rock-salt BaSe, +3.6% uniaxial deformation along [111]
functional: PBEsol
volume: 35.5 Å³/atom
observed: unstrained BaSe (Fm-3m): volume 35.94 Å³/atom (diffraction)

Al2Ga in P-3m1
functional: PBEsol
volume: 16.5 Å³/atom

CsCaIBr2 in P4/mmm
functional: PET-OMAD-S (machine-learned potential)
shear modulus (Hill average): 9.87 GPa
Young's modulus (Hill average): 25.39 GPa
elastic constant C11: 46.87 GPa
elastic constant C12: 9.22 GPa
elastic constant C13: 6.51 GPa
elastic constant C33: 40.84 GPa

Mo, (001) plane strained biaxially by +2.4%
functional: PBE
theoretical band gap: 0.00 eV
observed: unstrained Mo (Im-3m): band gap 0 eV (a metal, no gap)

NiIrGeSi in Pmc2_1
functional: PBEsol
density: 10.66 g/cm³
mean distance to the nearest neighbour: 2.354 Å
lattice constant a: 3.414 Å
lattice constant b: 5.927 Å
lattice constant c: 5.414 Å
mean distance from the Ir site to its 10 nearest neighbours: 2.626 Å

Al3Mn6TaAs3 in P-6m2
functional: WC
net moment: 0.91 μB/atom

ZnI2 in R-3m
functional: rev-vdW-DF2
hole mass (harmonic mean over directions): 0.675 m_e

ZrSn3C4 in P-43m, +0.5% uniaxial strain along [001]
functional: PBEsol
theoretical band gap: 1.63 eV

PtTi in Pm-3m, keeping the HfPt lattice
functional: PBE
mean distance to the nearest neighbour: 2.888 Å
mean distance from the Ti site to its 8 nearest neighbours: 2.888 Å

Ga2Co8YNd in P6/mmm
functional: PBE
lattice constant a: 5.133 Å
lattice constant c: 7.690 Å

RuMgP2 in R3m
functional: vdW-DF
energy of formation: -0.17 eV/atom

FeMn2Pt in Pmmm
functional: PBEsol
remark: not the ground state; doubtful
volume: 11.7 Å³/atom

SnZrTe4 in P2/m
functional: PBE+D3(BJ)
mean distance from the Te site to its 3 nearest neighbours: 2.941 Å

CaCu5-type Ni5La, at p = 4 GPa
functional: vdW-DF
density of states within about 0.2 eV of the Fermi level: 1.195 states/eV per atom

K2O6IBr in Cm
functional: MACE-MPA-0 (machine-learned potential)
energy of formation: -1.00 eV/atom

AgHf2 in I4/mmm, (001) plane strained biaxially by -1.5%
functional: CHGNet 0.3.0 (machine-learned potential)
remark: doubtful: it relaxed to a cell whose proportions differ from the given one's by over 8%; without LO-TO splitting
top optical phonon: 120 cm-1

Co3Pt4Fe in P-4m2, (001) plane strained biaxially by -0.75%
functional: PBEsol
strain normal to the (001) plane: 0.857 %

ScCoTeSe in P3m1
functional: LDA
lattice constant a: 3.684 Å
lattice constant c: 6.116 Å
density: 7.171 g/cm³
mean distance to the nearest neighbour: 2.522 Å

B2 AlRu in Pm-3m
functional: PBEsol
elastic constant C44: 137.1 GPa
Poisson's ratio (Hill average): 0.278
longitudinal speed of sound in a polycrystal: 6.822 km/s
transverse speed of sound in a polycrystal: 3.786 km/s
elastic Debye temperature: 531.5 K
observed: Poisson's ratio 0.28 (polycrystal, experimental column of Table 8)

Li2TaNbO6 in R-3
functional: PBEsol
lattice constant a: 5.166 Å
lattice constant c: 13.73 Å
density: 6.025 g/cm³
mean distance to the nearest neighbour: 1.982 Å
shortest distance from O to its first shell of neighbours: 1.979 Å
longest distance from O to its first shell of neighbours: 1.992 Å

Sr2TiNbO6 in P4/mmm, -1.6% uniaxial strain along [001]
functional: MACE-MPA-0 (machine-learned potential)
energy relative to the unstrained cell: 3.001 meV/atom
uniaxial stress, positive in tension: -4.749 GPa

RhCo in P-6m2
functional: PBEsol
lattice constant a: 2.619 Å
lattice constant c: 4.141 Å
density: 10.92 g/cm³
mean distance to the nearest neighbour: 2.564 Å
shortest distance from Rh to its first shell of neighbours: 2.564 Å
longest distance from Rh to its first shell of neighbours: 2.619 Å

W3TaSi8 in Pmmm
functional: SevenNet-l3i5 (machine-learned potential)
lowest optical phonon at the zone centre (negative if imaginary): 103.6 cm⁻¹

BGaAl2Sb4 in Cm
functional: PBEsol
remark: doubtful: it includes the strain energy of another functional's geometry
energy of formation: 0.09 eV/atom

Hf4C3N in R-3m, (0001) plane strained biaxially by -0.5%
functional: PBE
density of states within about 0.2 eV of the Fermi level: 0.153 states/eV per atom
energy relative to the unstrained cell: 1.116 meV/atom
mean in-plane stress, positive in tension: -2.811 GPa

K2CuNiF6 in P4mm
functional: PBE+U
largest spin moment on one atom: 1.850 μB

YInN2 in R-3m
functional: PBE
mean electron mass: 0.17 m_e

VTa3O10 in Pm, at p = 15 GPa
functional: r2SCAN
longest distance from V to its first shell of neighbours: 1.716 Å
change in volume: -6.237 %

SnSiO4 in P2_1/c, (001) plane strained biaxially by +2.4%
functional: PET-OMAD-S (machine-learned potential)
energy relative to the unstrained cell: 12.52 meV/atom
mean in-plane stress, positive in tension: 8.131 GPa

Al2Ga3AsSb4 in Cm, (001) plane strained biaxially by -2%
functional: PBEsol
lattice constant a: 13.88 Å
lattice constant b: 4.198 Å
lattice constant c: 10.49 Å
density: 5.088 g/cm³
mean distance to the nearest neighbour: 2.555 Å
shortest distance from As to its first shell of neighbours: 2.443 Å

Mg2GeO2Se2 in Cm, uniaxial [010] strain of -4.5%, laterally clamped
functional: PET-OMAD-S (machine-learned potential)
energy relative to the unstrained cell: 10.69 meV/atom
uniaxial stress, positive in tension: -3.647 GPa

MoSeTe in P63mc
functional: LDA
energy relative to the P-6m2 order: -7.115 meV/atom